## orthorhombic PbB2O4 (space group C222, orthorhombic)
PBE results
net magnetic moment μ: 0.00 μB/atom

## orthorhombic NaAgTe (space group Pnma, orthorhombic)
HSEsol results
calculated direct band gap: 1.18 eV
mass density: 5.84 g/cc

## YInTe2 (space group R-3m)
HSE06 results
net magnetic moment μ: 0.00 μB/atom

## crednerite CuMnO2
r²SCAN+U results
mass density: 5.40 g/cc
decomposition energy (negative if stable): -26 meV atom⁻¹
experiment: density 5.3 g/cm³ (crednerite)

## monoclinic KClO3
r2SCAN results
mass density: 2.39 g/cc
cohesive energy: 2.94 eV atom⁻¹
experiment: density 2320 kg/m³, or 2.32 g/cm³ (298 K)

## monoclinic CrHf2CN2 (space group C2/m, monoclinic)
r2SCAN results
mass density: 11.26 g/cc
decomposition energy (negative if stable): 80 meV atom⁻¹
cohesive energy: 6.81 eV atom⁻¹
density of states at the Fermi energy: 0.20 per eV per atom

## tetragonal Ta3W2 (space group I4/mmm, tetragonal)
PBEsol results
ΔEf: -0.09 eV atom⁻¹

## cubic ZrPt2Zn (space group Fm-3m, cubic)
r2SCAN results
ΔEf: -0.90 eV atom⁻¹

## tetragonal K2SnSiTe4 (space group I-42m, tetragonal)
r²SCAN+rVV10 results
ΔEf: -0.64 eV atom⁻¹

## monoclinic BiFeO3 (space group Cm, monoclinic)
r²SCAN+U results
average volume per atom: 14.8 Å³/atom
experiment: BiFeO3 (R3c): volume 12.36 Å³/atom (296 K, diffraction)

## tetragonal LiVO2 (space group I4_1/amd, tetragonal), gap: HSE06, wavelength: 589, thickness: 500
r²SCAN+U with independent particles and HSE06's gap, where absorption reaches 1 per μm results
remark: by direct transitions alone, 0.18 eV above the indirect gap
absorption onset (α = 1 μm⁻¹): 2.87 eV

## MgAgAs-type ScAuSn
HSE06 results
calculated energy band gap: 0.31 eV